Calculated properties

L10 NbIr, Ca-on-Nb substitution (CaNb), substituted fraction x = 1/16 / rMS-RPBEl / density of states within about 0.4 eV of the Fermi level 0.827 states/eV per atom
SnZnHg2S4 (P-42m) / HSE06 / hole mass (harmonic mean over directions) 0.669 m_e / highest zone-centre vibration of the computed cell 284.1 cm⁻¹
LaYBiTe (R3m), (11-20) surface plane, 9.0 Å thick film / PET-MAD-S 1.6 (machine-learned potential) / surface energy 0.88 J/m²
UCo2Ge2 (I4/mmm), Mn substituting for Co, 1 in 10 / MACE-MPA-0 (machine-learned potential) / substitution energy 0.30 eV
YRu2GeSi, film with its surfaces parallel to the (100) planes, film thickness ~8 Å / r2SCAN / density of states within about 0.2 eV of the Fermi level 0.707 states/eV per atom
Sc3AlO6 (C2/m), neutral vacant O site (VO) (3-fold site), pure-element reservoirs, 40-atom supercell / vdW-DF2 (remark: doubtful: it includes the strain energy of another functional's geometry) / defect formation energy 6.79 eV
AlB2-type NbB2 / r2SCAN / lattice constant a 3.102 Å / lattice constant c 3.323 Å [measured: a = 3.085, c = 3.311 Å (C32, B-rich)]
Na2BiInSe4 (P2/m), neutral Bi-on-Na antisite defect (BiNa) (site 1 of 2), pure-element reservoirs, 32-atom supercell / r2SCAN / defect formation energy 2.90 eV
BaSrTl4S4 (P2/m) / BEEF-vdW / bulk modulus 12 GPa
ZnIr2Sn2 (P-3m1), neutral C interstitial (C_i), cell size N_atoms = 30 / HSE06 / density of states within about 0.4 eV of the Fermi level 0.226 states/eV per atom
In2Al2AsSb3 (P1), (010) surface, 11.0 Å film / r2SCAN / surface energy 0.52 J/m²
rhombohedral Bi2Te3 (R-3m), Se-on-Te substitution (SeTe) (6-fold site), substituted fraction x = 1/21 / rMS-RPBEl (remark: doubtful: it includes the strain energy of another functional's geometry) / substitution energy -0.08 eV
WSSe (Pmma), isolated sheet, 2-layer / HSE12s / ionization potential 5.52 eV
Sc2MnS4 (Fd-3m) / TM (remark: not the ground state) / largest spin moment on one atom 4.286 μB [measured: ordered moment = 5.27 μB (cubic spinel, single crystal, for Mn, 1.38 K, single-crystal neutron diffraction refinement)]
Ge3Si (Cmcm), neutral Cu interstitial (Cu_i), 32-atom supercell, Ge-rich conditions / GAM (remark: doubtful: it includes the strain energy of another functional's geometry) / defect formation energy 1.72 eV
CoPtCu4 (P-3m1), (10-10) surface plane, 6.7 Å thick film / r2SCAN / mean distance to the nearest neighbour 2.461 Å / distance between the film's outermost nuclei 5.695 Å / shortest distance between two atoms 2.370 Å